Calculated properties

MnTmGe (Pnma)
functional: r2SCAN
volume: 19.1 A^3/atom
measured: volume = 18.95 Å³/atom (diffraction)

AlNaOSe (Pmc2_1)
functional: r2SCAN
volume: 19.5 A^3/atom

ZnSrC (C2/m)
functional: r2SCAN
volume: 22.2 A^3/atom

Ag2NaCl5 (Cmcm)
functional: r2SCAN+rVV10
volume: 25.1 A^3/atom